B6Cr2Ho5 (space group R-3m, rhombohedral) was studied in PBE, where its volume equals 15.2 Å³ per atom.

GeO8Zr3 (space group I-42m, tetragonal) was studied in PBE, where its volume equals 11.2 Å³ per atom. Experiment gives GeO8Zr3 (I-42m) a volume of 10.91 Å³/atom (diffraction).

C (space group R-3m, rhombohedral) was studied in rev-vdW-DF2, where its volume equals 8.9 Å³ per atom. When C (Fd-3m) is measured, the volume is 5.67 Å³/atom (313 K, diffraction).

Within LDA, Ge3O8Sn5 (space group Cm, monoclinic) (1.5 GPa) is found to have a volume of 15.0 Å³ per atom.

Within EAM (force field), beta-CuPd (3 GPa) is found to have a volume of 13.4 Å³ per atom. When CuPd (Pm-3m) at ambient pressure is measured, the volume is 13.34 Å³/atom (diffraction).

Within PBEsol, HfO2 (space group P42/nmc) (-0.8% uniaxial strain along [100]) is found to have a volume of 10.9 Å³ per atom. When unstrained HfO2 (P21/c) is measured, the volume is 11.53 Å³/atom (diffraction).

Within PET-MAD-S 1.6 (machine-learned potential), WC-type MoN (space group P-6m2) (-1% uniaxial strain along [1-100]) is found to have a volume of 10.0 Å³ per atom. Experimentally, unstrained MoN (P63mc) has a volume of 10.01 Å³/atom (diffraction).

Na3LiS4 (space group P3m1) (-1% biaxial strain in the (0001) plane) was studied in PET-OMat-S (machine-learned potential), where its volume equals 20.9 Å³ per atom.

Mo4SSeTe6 (space group P3m1, trigonal) (biaxially strained by +2% in the (10-10) plane) was studied in rev-vdW-DF2, where its volume equals 24.5 Å³ per atom.

Within rev-vdW-DF2, BiGaGe2S5 (space group P3m1, trigonal) is found to have a volume of 21.2 Å³ per atom.

Within SevenNet-0 (machine-learned potential), AuPb2Ge2 (space group Aea2) is found to have a volume of 24.9 Å³ per atom.

NaCl-type SeZr was studied in PBEsol, where its volume equals 19.9 Å³ per atom.

Within PBEsol, CoCuNb (space group Imma, orthorhombic) (uniaxially strained by -2.4% along [001]) is found to have a volume of 12.7 Å³ per atom.

Within rSCAN, W (space group Im-3m) is found to have a volume of 15.7 Å³ per atom. As measured, it has a volume of 15.85 Å³/atom (diffraction).

Within PBE, AgCu2Ni (space group Cm, monoclinic) is found to have a volume of 13.3 Å³ per atom.

Within PET-OMAD-S+D3(BJ) (machine-learned potential), cubic CaO3Ti is found to have a volume of 11.1 Å³ per atom. When CaO3Ti (Pnma) is measured, the volume is 11.18 Å³/atom (diffraction).

rhombohedral LaAlO3 (space group R-3c) (at 2 GPa) was studied in PET-OMAD-S (machine-learned potential), where its volume equals 10.9 Å³ per atom. In experiments on LaAlO3 (R-3c) at ambient pressure, the volume is 10.85 Å³/atom (diffraction).

Within PET-OMAD-S (machine-learned potential), CoNiGeSi (space group Pmc21) (-1.5% biaxial strain in the (100) plane) is found to have a volume of 12.2 Å³ per atom.

Within PBEsol, VFeN2 (space group P-4m2) is found to have a volume of 9.8 Å³ per atom.

Within PBE, Cl5Cs3Tl2 (space group P4/mmm, tetragonal) is found to have a volume of 34.0 Å³ per atom.

In2ScAlN4 (space group R3m) (-1% biaxial strain in the (0001) plane) was studied in SevenNet-0 (machine-learned potential), where its volume equals 11.4 Å³ per atom.

Pb2HfTiO6 (space group Pmm2) (-1.6% biaxial strain in the (001) plane) was studied in MACE-MPA-0 (machine-learned potential), where its volume equals 14.0 Å³ per atom.

Within PW91, rock-salt ZrN (space group Fm-3m) is found to have a volume of 12.2 Å³ per atom. When it is measured, the volume is 11.99 Å³/atom (diffraction).

Co4GeSi (space group Pmc21) (spins ferromagnetic) was studied in PBEsol, where its volume equals 10.8 Å³ per atom.

Zr3Si3N8 (space group R3) (+1.6% uniaxial strain along [0001]) was studied in SevenNet-l3i5 (machine-learned potential), where its volume equals 12.0 Å³ per atom.

GeHf2O8Sn (space group Immm, orthorhombic) (biaxially strained by -0.5% in the (100) plane) was studied in PBEsol, where its volume equals 11.6 Å³ per atom.

Within PBE, wurtzite HgTe is found to have a volume of 36.9 Å³ per atom. As measured, HgTe (F-43m) has a volume of 33.85 Å³/atom (diffraction).

Within PBE+D3(BJ), gamma-InSe (space group R3m) (+1% uniaxial strain along [11-20]) is found to have a volume of 29.4 Å³ per atom.

K2SnCl6 (space group Fm-3m) (at 1 GPa) was studied in PBE+D3(BJ)-ATM, where its volume equals 26.4 Å³ per atom. When K2SnCl6 (Fm-3m) at ambient pressure is measured, the volume is 27.64 Å³/atom (diffraction).

Ge3Si5 (space group Cmm2, orthorhombic) (uniaxially strained by +0.8% along [010]) was studied in MACE-MPA-0 (machine-learned potential), where its volume equals 21.4 Å³ per atom.

Within MACE-MPA-0 (machine-learned potential), Fe3Co2Ni2 (space group Cm) is found to have a volume of 11.5 Å³ per atom.

Within rev-vdW-DF2, TiNi2Sn (space group Fm-3m) is found to have a volume of 14.1 Å³ per atom. Experimentally, it has a volume of 14.11 Å³/atom (diffraction).